1. La$_{2}$Hf$_{3}$CN$_{4}$ in R-3m: GGA-PBEsol electronic density of states near the Fermi level (within about 0.4 eV) 0.226 states/eV per atom
2. ordered Hf$_{0.5}$Ti$_{0.5}$N in C2/m: r²SCAN electronic density of states near the Fermi level (within about 0.4 eV) 0.383 states/eV per atom
3. CoNiSi4 in R-3m, neutral Co vacancy, 24-atom cell: AM05 electronic density of states near the Fermi level (within about 0.4 eV) 0.245 states/eV per atom
4. face-centered cubic cobalt metal: GGA-PBE electronic density of states near the Fermi level (within about 0.4 eV) 1.132 states/eV per atom, spin polarization near the Fermi level -68.58 %, maximum local spin moment 1.717 Bohr magnetons; vs lab value: Co (cubic close-packed (fcc), nanocrystalline, Fm-3m): ordered moment = 1.8 μB (film, 21.6 nm, for Co, 300 K, SQUID magnetometry)
5. MnFe$_{2}$Co in P4mm: GGA-PBE electronic density of states near the Fermi level (within about 0.4 eV) 0.915 states/eV per atom, spin polarization near the Fermi level 35.44 %, maximum local spin moment 2.564 Bohr magnetons
6. NbMoS4 in P-3m1, neutral Mo vacancy, 36-atom cell: PBE+D3(BJ) electronic density of states near the Fermi level (within about 0.4 eV) 0.422 states/eV per atom
7. TaNSe in P2$_{1}$/c: GGA-PBEsol electronic density of states near the Fermi level (within about 0.4 eV) 0.148 states/eV per atom
8. Pd$_{5}$CaSe in P4/mmm, In dopant on a Ca site (InCa), 1 of 4 replaced: GGA-PBEsol electronic density of states near the Fermi level (within about 0.4 eV) 0.360 states/eV per atom
9. Ga$_{3}$AsSb$_{2}$ in P3m1, Ge dopant on a Sb site (GeSb) (site 1 of 2), in-plane biaxial strain of +3%, (0001) orientation (pseudocubic {111}), 1-in-8 substitution: r²SCAN electronic density of states near the Fermi level (within about 0.4 eV) 0.144 states/eV per atom
10. PdAuAg$_{2}$ in Pmm2, neutral Ag vacancy (VAg) (next to 6 Ag, 4 Au and 2 Pd), simulation box of 32 atoms: GGA-PBEsol electronic density of states near the Fermi level (within about 0.4 eV) 0.339 states/eV per atom
11. WTaSe$_{3}$Te in P3m1: LDA (remark: doubtful) electronic density of states near the Fermi level (within about 0.4 eV) 0.421 states/eV per atom
12. NiAl2 in P-3m1: r2SCAN+rVV10 electronic density of states near the Fermi level (within about 0.4 eV) 0.409 states/eV per atom
13. TiNbB$_{2}$ in Amm2, neutral H interstitial ($\mathrm{H_{i}}$), simulation box of 28 atoms: r²SCAN (remark: doubtful: the average over energy may be far from the value at the Fermi level itself, and can even change the other way) electronic density of states near the Fermi level (within about 0.4 eV) 0.342 states/eV per atom
14. SnSi$_{3}$CGe$_{3}$ in Pmm2, Bi dopant on a Sn site (BiSn), 1 of 4 replaced: GFN1-xTB (tight binding) electronic density of states near the Fermi level (within about 0.4 eV) 0.137 states/eV per atom
15. rutile vanadium(IV) oxide in P4$_{2}$/mnm, neutral H interstitial ($\mathrm{H_{i}}$), simulation box of 24 atoms: GGA-PBEsol electronic density of states near the Fermi level (within about 0.4 eV) 0.480 states/eV per atom, spin polarization near the Fermi level 68.69 %, net spin magnetization integrated over the cell 8.926 Bohr magnetons, maximum local spin moment 0.871 Bohr magnetons
16. Li2CdSiGe2 in R3m, substitutional lead impurity at the lithium site (site 2 of 2), 1-in-8 replacement: TPSS electronic density of states near the Fermi level (within about 0.4 eV) 0.273 states/eV per atom
17. tantalum(III) nitride (TaN) in P6$_{3}$/mmc, O dopant on a N site (ON), 1 of 18 replaced: GGA-PBE electronic density of states near the Fermi level (within about 0.4 eV) 0.120 states/eV per atom
18. TaNb$_{2}$V$_{3}$N$_{6}$ in P-6m2, C dopant on a N site ($\mathrm{C_{N}}$) (next to 3 Nb and 3 Ta), 16.7% C doping: GGA-PBEsol electronic density of states near the Fermi level (within about 0.4 eV) 0.334 states/eV per atom
19. HfTaNbC$_{3}$ in P3m1: rev-vdW-DF2 electronic density of states near the Fermi level (within about 0.4 eV) 0.295 states/eV per atom
20. In$_{2}$S$_{2}$Se in Cc: revTPSS (remark: doubtful) electronic density of states near the Fermi level (within about 0.4 eV) 0.013 states/eV per atom
21. Ru3Ir5 in Amm2: r²SCAN electronic density of states near the Fermi level (within about 0.4 eV) 0.988 states/eV per atom
22. Hf2TaNbC4 in C2/m: r2SCAN+rVV10 electronic density of states near the Fermi level (within about 0.4 eV) 0.276 states/eV per atom
23. VWN$_{2}$ in Pmm2, Ti dopant on a vanadium site ($\mathrm{Ti_{V}}$), 1 of 8 replaced: AM05 electronic density of states near the Fermi level (within about 0.4 eV) 0.404 states/eV per atom
24. TaSiC$_{2}$ in P6$_{3}$mc, N dopant on a C site (NC) (3-fold site), 6.25% N doping: GGA-PBE electronic density of states near the Fermi level (within about 0.4 eV) 0.360 states/eV per atom